DFT results

Crystal & Space group & Case & Method & Remark & Result & experiment \\
\hline
Sc4VFe3O12 & P-1 & - & GAM & - & magnetic moment per atom 0.7 Bohr magnetons per atom & - \\
Cu2GaAlO4 & Pmma & neutral missing O atom (V_O) (next to 1 Al, 1 Cu and 2 Ga), 32-atom cell, μ_i = μ_i(pure element) & BEEF-vdW & doubtful: it includes the strain energy of another functional's geometry & E_f 4.4 eV & - \\
Ti8C3N2 (110) surface & C2/m & 15.4 Å thin film & DFT-HSE06 & - & calculated band gap E_g 0.0 eV & - \\
SrAl2Ge2O8 (10-11) surface & P-3 & 11.9 Å thin film & vdW-DF3-opt1 & - & conduction band minimum below the vacuum level 4.1 eV & - \\
TaAlCoCu3 & R3m & - & EAM (force field) & - & Debye temperature from elastic constants 331.1 K & - \\
BaAu2GaGe (100) surface & P4/nmm & 9.2 Å thin film & DFT-PBEsol & - & surface energy 0.8 J/m^2 & - \\
Y5IrZn4 & P4/mmm & neutral Ir-on-Zn antisite defect (Ir_Zn) (14-fold site), supercell of 40 atoms & DFT-r2SCAN & - & mean density of states in a window of roughly ±0.4 eV centred on E_F 0.637 states/eV per atom & - \\
WAl5 & P6322 & Ba substituting for W, 1 in 8 & DFT-HSE06 & - & mean density of states in a window of roughly ±0.4 eV centred on E_F 0.260 states/eV per atom & - \\
cuprite (cuprous oxide) & - & - & DFT-r2SCAN & - & V/N 13 Å³ per atom & volume = 12.96 Å³/atom (diffraction) \\
Ge4S2SeTe & Cc & Sb atom occupying a Te lattice site (Sb_Te), 1 in every 4 substituted & r2SCAN+rVV10 & - & cell length a 7.618 angstrom; b-axis lattice constant 22.27 angstrom; c-axis lattice parameter 5.881 angstrom; average distance from the dopant site to its 3 nearest neighbors 2.744 angstrom; volumetric strain based on volume per atom -1.114 % & - \\
Ag2CdSiS4 & Pmn21 & - & vdW-DF-C09 & - & calculated widest gap in the density of states around E_F 1.153 eV; calculated occupied-unoccupied gap 1.153 eV & band gap = 2.56 eV (powder, diffuse reflectance) \\
SrLa4Se5 (001) surface & I4/mmm & 15.1 Å thin film & vdW-DF3-opt1 & doubtful: it includes the strain energy of another functional's geometry & surface energy 0.7 J/m^2 & - \\
Mn2Sn3O8 (110) surface & C2/m & 10.5 Å thin film & DFT-HSE06 & - & average nearest-neighbor distance 2.024 angstrom; distance between the top and bottom atomic planes of the slab 9.658 angstrom; minimum atomic pair distance r_min 1.897 angstrom & - \\
RuCo2GeSi2 (110) surface & P4mm & 6.1 Å thin film & DFT-PBEsol & - & magnetic moment per atom 0.0 Bohr magnetons per atom & - \\
TaNb2Co9 & - & (0001) film, about 12 Å thick (on the ordered crystal's own axes), with Pt for the outermost Co & SCAN+rVV10 & - & mean density of states in a window of roughly ±0.2 eV centred on E_F 0.346 states/eV per atom; DOS spin polarization near E_F -61.25 %; largest local spin magnetic moment μ_spin 0.905 μB & - \\
GaB4As4Sb & I-4 & - & DFT-r2SCAN & - & directional harmonic mean hole mass ⟨1/m_h*⟩⁻¹ 0.251 m₀ & - \\
Hf2Ti2GeSi7 & C2 & Al atom occupying a Ge lattice site (Al_Ge), 1 in every 4 substituted & DFT-PBEsol & - & substitution energy E_sub 0.3 eV & - \\
Be6NiZn & R-3m & - & DFT-r2SCAN & - & mean density of states in a window of roughly ±0.2 eV centred on E_F 0.182 states/eV per atom & - \\
MnAl6Si2 & P-62m & (10-10) surface, 17.7 Å film & DFT-HSE06 & - & mean density of states in a window of roughly ±0.2 eV centred on E_F 0.235 states/eV per atom & - \\
Tl5BiTe4 (110) surface & C2/m & 8.8 Å thin film & DFT-PBEsol & - & calculated band gap E_g 0.8 eV & - \\
AgSnBi & F-43m & - & DFT-HSE06 & - & mean density of states in a window of roughly ±0.4 eV centred on E_F 0.306 states/eV per atom & - \\
YAu3Ga2 (001) surface & C2/m & 12.7 Å thin film & DFT (LDA) & - & mean density of states in a window of roughly ±0.2 eV centred on E_F 0.457 states/eV per atom & - \\
PdSiS3 & C2/m & Fe atom occupying a Pd lattice site (Fe_Pd), 1 in every 6 substituted & rVV10 & doubtful & calculated widest gap in the density of states around E_F 0.527 eV & - \\
Cs3TaO4 (100) surface & I-42m & 15.3 Å thin film & DFT-PBEsol & - & ionization potential (IP) 4.7 eV & - \\
L12 FePd3 & Pm-3m & - & DFT-r2SCAN & - & mean density of states in a window of roughly ±0.4 eV centred on E_F 0.727 states/eV per atom; DOS spin polarization near E_F -43.32 %; largest local spin magnetic moment μ_spin 3.582 μB & ordered moment = 2.86 μB (for Fe, ordered alloy, neutron diffraction) \\
CaNbB4 & P6/mmm & (11-20) surface, 4.6 Å film & DFT-HSE06 & - & calculated band gap E_g 0.0 eV & - \\
Be2SnSiSbAs3 & P1 & - & DFT (LDA) & doubtful: it includes the strain energy of another functional's geometry & E_form -0.1 eV atom⁻¹ & - \\
Mg3RhPt2In3 & P31m & neutral Pt-on-Rh antisite, 54-atom cell & DFT-PBEsol & - & mean density of states in a window of roughly ±0.4 eV centred on E_F 0.428 states/eV per atom & - \\
stannite Cu2HgSiTe4 & I-42m & Ti atom occupying a Hg lattice site (Ti_Hg), 1 in every 4 substituted & r2SCAN0 & - & calculated occupied-unoccupied gap 1.698 eV; total spin moment m_s of the cell 2 μB; largest local spin magnetic moment μ_spin 1.740 μB & - \\
Rb2AgCoCl6 (10-10) surface & P-3m1 & 11.8 Å thin film & DFT-r2SCAN & - & conduction band minimum below the vacuum level 4.0 eV & - \\
IrPt (100) surface & P4/nmm & 6.8 Å thin film & HISS+SOC & doubtful: it includes the strain energy of another functional's geometry & surface energy 2.7 J/m^2 & - \\
Mg2IrZn2 & C2/c & Au atom occupying a Zn lattice site (Au_Zn), 1 in every 12 substituted & DFT (LDA) & - & mean density of states in a window of roughly ±0.4 eV centred on E_F 0.334 states/eV per atom & - \\